DFT results

HISS predicts that Ba5SrS2Se4 [#12] has a calculated band gap of 3.23 eV. HISS predicts that Ti4ZnCoN2 [#38] ((010) biaxial strain, ε = -2.4%) has a calculated band gap of 0.00 eV. r2SCAN0 gives zinc orthostannate [#121] a calculated band gap of 3.75 eV. In experiments on RbBiS2 (R-3m), the band gap is 1.36 eV (300 K, thermal gap). DD-RSH-CAM gives RbBiS2 [#160] a calculated band gap of 2.16 eV. PBEsol gives ordered Ga0.4Al0.6Sb0.6As0.4 [#44] a calculated band gap of 0.64 eV. When GaSe (P63mc) is measured, the band gap is 2.3 eV (film, 3 layers, 77 K, scanning tunnelling spectroscopy). RS-DDH gives 4H-gallium selenide (uniaxially strained by +2% along [11-20]) a calculated band gap of 1.69 eV. Experiment gives unstrained Ca3SiO (Imma) a band gap of 0.87 eV (powder, diffuse reflectance). HSE06 gives Ca3SiO [#74] (with the lattice vectors of Sr3SiO) a calculated band gap of 0.90 eV. WC gives Hf2InN [#160] a calculated band gap of 0.00 eV. PBEsol predicts that SnGe2 [#164] ((0001) biaxial strain, ε = -1%) has a calculated band gap of 0.00 eV. r2SCAN predicts that Fe2RuGa3 [#123] (remark: doubtful: it relaxed to a cell whose proportions differ from the given one's by over 8%) has a calculated band gap of 0.00 eV. GW (G0W0 from HSE06) gives ordered IrAsTe0.5Se0.5 [#4] a calculated band gap of 1.53 eV. PBEsol predicts that TaWRu4Ag2 [#12] (with the lattice vectors of TaWRu4Ir2) has a calculated band gap of 0.00 eV. HSE06 predicts that ordered MgS0.2Se0.2Te0.6 [#160] (uniaxially strained by -0.8% along [0001]) has a calculated band gap of 2.56 eV. LDA gives Lu7InO12 [#6] (with the lattice vectors of Sc7InO12) a calculated band gap of 2.59 eV. rev-vdW-DF2 gives TiV2WN4 [#156] a calculated band gap of 0.00 eV. HSE06 predicts that Nb2Mo4RuPt [#47] has a calculated band gap of 0.00 eV.